Calculated properties

According to hybrid DFT (HSE06), cubic Ag2O has a calculated smallest direct gap of 1.199 eV. When it is measured, the band gap is 1.2 eV (approximate value).
At the HSE06@PBE level, Zr2SSe3 (C2) (on the lattice of Sn2SSe3) shows a calculated smallest direct gap of 2.619 eV.
At the HSE03 level, tetragonal Ba2TiSnO6 (No. 123) (pressure: 16 GPa) shows a calculated smallest direct gap of 4.388 eV.
At the hybrid DFT (HSE06) level, rhombohedral BiAlO3 (R3c) shows a calculated smallest direct gap of 4.042 eV.
At the HSE06@PBE level, orthorhombic NaIO2Br2 (No. 63) shows a calculated smallest direct gap of 3.010 eV.
According to PBE0@PBE, trigonal ordered MoS1.5Se0.5 (No. 156) (biaxially strained by +3% in the (0001) plane, cell otherwise fixed) has a calculated smallest direct gap of 2.252 eV.
According to DFT (PBEsol), K4HgP2 (R-3m) has a calculated smallest direct gap of 1.070 eV.
At the HSE06@PBE level, rock-salt LiCl (Fm-3m) (-2% biaxial strain in the (001) plane) shows a calculated smallest direct gap of 7.881 eV. As measured, unstrained LiCl (Fm-3m) has an optical gap of 8.6 eV (lowest absorption peak).
At the DFT (r2SCAN) level, cubic ordered CaZr0.5Ti0.5O3 (No. 225) shows a calculated smallest direct gap of 2.992 eV.
According to PBE0@PBE, HgMgSeTe (R3m) (+2.25% shear strain between [11-20] and [0001]) has a calculated smallest direct gap of 1.660 eV.
At the DFT (PBE) level, trigonal CsKHfF6 (No. 156) (with the lattice vectors of CsRbHfF6) shows a calculated smallest direct gap of 6.937 eV.
According to GLLB-SC, monoclinic Hg3Bi2S2Cl8 (No. 12) ((001) plane strained biaxially by -2%) has a calculated smallest direct gap of 5.080 eV. Experiment gives unstrained Hg3Bi2S2Cl8 (C2/m) an optical gap of 3.26 eV (at an unstated temperature, by optical measurement).